DFT results

- WGe2SiO8 (Cmm2), neutral O vacancy (site 3 of 4), 24-atom cell: r2SCAN meta-GGA density of states within about 0.4 eV of the Fermi energy 0.207 states/eV per atom
- (010) ordered PbS0.6Se0.4 surface (Immm, no. 71), 12.2 Å thick: PW91 ionization potential (IP) 4.51 eV
- magnesium metasilicate ilmenite, Bi substituting for Mg (BiMg), substituted fraction x = 1/8: PBE+D3 total spin magnetic moment of the cell 1 Bohr magnetons, highest spin magnetic moment among all atomic sites 0.506 Bohr magnetons
- (110) PtLaGe surface (I4_1md, no. 109), 6.0 Å thick: r2SCAN+SOC electron work function 3.54 eV
- SbVS4 (P-6m2, no. 187): vdW-DF-cx density of states within about 0.4 eV of the Fermi energy 0.529 states/eV per atom, spin polarisation in the vicinity of the Fermi level -17.00 %, highest spin magnetic moment among all atomic sites 0.711 Bohr magnetons
- TiMo2 (P21/m): EAM (force field) Hill-averaged shear modulus GH 87.44 GPa, VRH Young's modulus 227.1 GPa
- Al6CoIr5 (Cmmm, no. 65): PET-OMat-S (machine-learned potential) E_f -0.90 eV atom⁻¹
- rhombohedral Bi2Te3 (R-3m), sheet, 1 layer: r2SCAN+D4 calculated electronic band gap 1.29 eV; vs lab value: Bi2Te3 (rhombohedral tetradymite, R-3m): band gap 0.14 eV (film, 10 layers, 300 K, ARPES)
- wurtzite InN (P63mc), (11-20) surface, 3.6 Å film: PW91 (remark: doubtful: it includes the strain energy of another functional's geometry) surface energy per unit area 1.05 J m⁻²
- RbKNiF6 (F-43m): DFT-LDA E_f -2.40 eV atom⁻¹
- Si3Ge (Cc): DFT (PBE) minimum interatomic distance excluding H atoms 2.339 angstrom
- poitevinite (H2CuSO5): PBE+D3(BJ) unit-cell parameter a 5.014 angstrom, unit cell dimension b 5.226 angstrom, c 7.647 angstrom, density ρ 3.287 g/cm3, ⟨dNN⟩ 1.377 angstrom, mean interlayer distance 4.894 angstrom; vs lab value: a = 5.028, b = 5.15, c = 7.561 Å (single crystal, 100 K, single-crystal X-ray diffraction, on the paper's own axes)
- TiTaGe2Si2 (C2): r2SCAN meta-GGA density of states within about 0.2 eV of the Fermi energy 0.275 states/eV per atom
- (11-20) ordered In0.5Al0.5N surface (P3m1, no. 156), 8.3 Å thick: DFT (PBE) (remark: doubtful: it includes the strain energy of another functional's geometry) surface energy per unit area 1.30 J m⁻²
- (11-20) VTi2CN2 surface (P3m1, no. 156), 7.4 Å thick: r2SCAN meta-GGA electron work function 3.40 eV
- rock-salt BaS (Fm-3m), (110) surface, 6.7 Å film: DFT (PBE) surface energy per unit area 0.75 J m⁻²